TaF3Cl in Pm-3m, no. 221 by GGA-PBEsol → E_form -2.13 eV per atom
AgCd5 in P4/mmm by PET-OMAD-S (machine-learned potential) → E_form -0.03 eV per atom
SnAuRhTi in F-43m, no. 216 by LAK → volume 17.7 Å^3/atom
Cd6Se5Te in P-3m1 by PET-MAD-S 1.6 (machine-learned potential) → E_form -0.61 eV per atom
RhTi2 in I4/mmm, no. 139, at 7.5 GPa by r2SCAN+SOC → volume 14.6 Å^3/atom
C4H10F4SnS2 in P2_1/c, no. 14 by GW (G₀W₀@r2SCAN) → calculated energy band gap 7.36 eV
CuBiS2 in R-3m by PET-OMat-S (machine-learned potential) → volume 20.0 Å^3/atom [expt.: CuBiS2 (Pnma): volume = 21.81 Å³/atom (diffraction)]
Mg2BeSeTe2 in Imm2, no. 44, -2.4% biaxial strain in the (010) plane by HSEsol → calculated energy band gap 2.11 eV
ScCuSeTe in R3m, no. 160, -1.5% uniaxial strain along [11-20] by B3PW91 → calculated Eg^dir 1.978 eV
AlWO4 in Cmmm, no. 65, +1.5% biaxial strain in the (001) plane, other dimensions held by GGA-PBEsol → density of states N(E) averaged over approximately EF ± 0.2 eV 0.231 states/eV per atom, energy relative to the unstrained structure 8.119 meV/atom, average in-plane stress (tensile positive) 8.406 GPa
GaAl3In6P10 in Pm, no. 6, -1.5% biaxial strain in the (100) plane by r2SCAN meta-GGA → effective mass of electrons 0.21 m_0
C10H8N2O2S in P-1, no. 2 by rVV10 (remark: doubtful) → orientationally averaged effective hole mass (harmonic average) 3.426 m_0
CuCo4Se8 in F-43m, no. 216 by SCAN (remark: doubtful: it includes the strain energy of another functional's geometry) → E_form -0.35 eV per atom
Hf2Ba3S7 in I4/mmm, no. 139, +3.6% shear strain between [110] and [001] by HSE06 hybrid DFT → calculated Eg^dir 1.716 eV, energy relative to the unstrained structure 2.855 meV/atom, shear stress σs 0.973 GPa
SiN2 in Pa-3, no. 205, -2.4% uniaxial strain along [001] by PET-OMat-S (machine-learned potential) → volume 7.4 Å^3/atom
Sn2CuAu2Co in C2/m, no. 12 by r2SCAN meta-GGA (remark: doubtful: it includes the strain energy of another functional's geometry) → E_form 0.03 eV per atom
Mo5Ti in Cmmm, no. 65 by EAM (force field) → bulk modulus 228 GPa
Co4Fe5Si3 in Imm2, no. 44 by HISS → magnetization M 1.67 μ_B/atom
SnAuNi2 in F-43m, no. 216, on the lattice of Ni2CuSn by LDA (VWN) → calculated energy band gap 0.00 eV
RbKCdO2 in I4mm, -1.5% biaxial strain in the (001) plane by GGA-PBEsol → effective mass of electrons 0.66 m_0
Co4Y2Si3P in P4mm, no. 99, +2% uniaxial strain along [110] by mBEEF → magnetization M 0.16 μ_B/atom
Ge2Sn2SeTe3 in C2/m, no. 12 by B1WC (remark: doubtful) → calculated energy band gap 0.49 eV
Ag6CuSb2 in P-62m, no. 189 by PET-OMat-S (machine-learned potential) (remark: without LO-TO splitting) → highest-frequency Γ mode without LO–TO splitting 199 cm-1
NiFe in Pm-3m, no. 221 by GGA-PBEsol → magnetization M 1.73 μ_B/atom [expt.: Fe0.5Ni0.5 (alloy, Fm-3m): saturation moment per atom = 1.65 μB (magnetisation)]